Computed values

At the r2SCAN level, BaBPO₅ (P3₁21) shows a cell volume per atom of 12.9 Å³/atom. In the lab, it shows a volume of 12.77 Å³/atom (diffraction).
At the r²SCAN+rVV10 level, MoTe2O7 (P21/c) shows a cell volume per atom of 14.3 Å³/atom. Experimentally, MoTe2O7 (P21/c) has a volume of 14.51 Å³/atom (diffraction).
At the r2SCAN level, GdAsO₄ (I4₁/a) shows a cell volume per atom of 12.1 Å³/atom.
According to HSE06+D3, the bismuth gallium fluoride BiGaF₈ (C2/m) has a cell volume per atom of 13.8 Å³/atom.
At the r²SCAN+rVV10 level, Ni₇Ga₁₆SeS₃₂ (C2/m) shows a cell volume per atom of 19.7 Å³/atom.
According to r²SCAN+rVV10, MgIn₁₀Se₁₀S₆ (C2/m) has a cell volume per atom of 24.9 Å³/atom.
At the r²SCAN+rVV10 level, Cu₂SiTe₂Se (Cmc2₁) shows a cell volume per atom of 23.8 Å³/atom.
At the r2SCAN level, the sodium rhenium nitride NaReN₂ (P2₁/m) shows a cell volume per atom of 10.7 Å³/atom.
At the r2SCAN level, Pd2GaSi (P21/m) shows a cell volume per atom of 15.1 Å³/atom.
At the r²SCAN+rVV10 level, CsHfReN4 (P-3) shows a cell volume per atom of 20.1 Å³/atom.
At the r2SCAN level, Ac₃Si₆N₁₁ (P4̄2₁m) shows a cell volume per atom of 13.1 Å³/atom.
At the r²SCANh level, Hf₃PdPtAuAl₂Sb (P3m1) shows a cell volume per atom of 20.4 Å³/atom.
According to r2SCAN, the ruthenium tantalum oxide RuTaO₄ (I4₁md) has a cell volume per atom of 11.2 Å³/atom.
At the r2SCAN level, 4H-GaSb shows a cell volume per atom of 28.8 Å³/atom.
At the r2SCAN level, AlTa3N4 (P63/mmc) shows a cell volume per atom of 10.1 Å³/atom.
According to r2SCAN, the gadolinium bismuth oxide Gd₃BiO₃ (C2/m) has a cell volume per atom of 19.6 Å³/atom.
According to HSE06, Zn₁₅Co₁₆SiO₄₈ (P1) has a cell volume per atom of 9.9 Å³/atom.
At the r2SCAN level, Hf₄SbN₄Te (P2/m) shows a cell volume per atom of 16.4 Å³/atom.
At the r2SCAN level, ScReIr₆ intermetallic (Fm3̄m) shows a cell volume per atom of 14.5 Å³/atom.
According to r²SCAN+rVV10, Rb2Ba3Au18 (R-3m) has a cell volume per atom of 23.5 Å³/atom.
According to r²SCAN+rVV10, Cs3SeS4 (P-1) has a cell volume per atom of 36.2 Å³/atom.
According to r2SCAN, ZrAl3-type Pd₃Tl (I4/mmm) has a cell volume per atom of 16.5 Å³/atom.
According to HSE06, the copper tantalum oxide Cu₃Ta₄O₁₂ (Immm) has a cell volume per atom of 11.4 Å³/atom.
At the r²SCANh level, Ca₇NiGa₁₆Se₁₆S₁₆ (P2) shows a cell volume per atom of 23.7 Å³/atom.
According to r2SCAN, orthorhombic antiperovskite Ca₃GeO (Pnma) has a cell volume per atom of 20.9 Å³/atom. As measured, Ca3GeO (Pnma) has a volume of 21.12 Å³/atom (diffraction).
At the r2SCAN level, Ti₂IrIn intermetallic (I4/mmm) shows a cell volume per atom of 17.6 Å³/atom.
According to HSE06, Mg7PtMo16O56 (P1) has a cell volume per atom of 16.5 Å³/atom.
According to r2SCAN, the lithium copper magnesium selenide LiCuMgSe₂ (P3m1) has a cell volume per atom of 18.0 Å³/atom.
At the r2SCAN level, the aluminum tungsten rhenium nitride Al₄W₅ReN₁₂ (Amm2) shows a cell volume per atom of 9.7 Å³/atom.
According to r2SCAN, the zirconium cadmium gallium nitride Zr₁₆Cd₅Ga₅N₈ (R3m) has a cell volume per atom of 16.9 Å³/atom.
At the r²SCAN+rVV10 level, Na₂Y₇ intermetallic (P3̄m1) shows a cell volume per atom of 33.9 Å³/atom.
At the r2SCAN level, the magnesium zinc beryllium telluride Mg₂ZnBeTe₄ (I4̄) shows a cell volume per atom of 29.4 Å³/atom.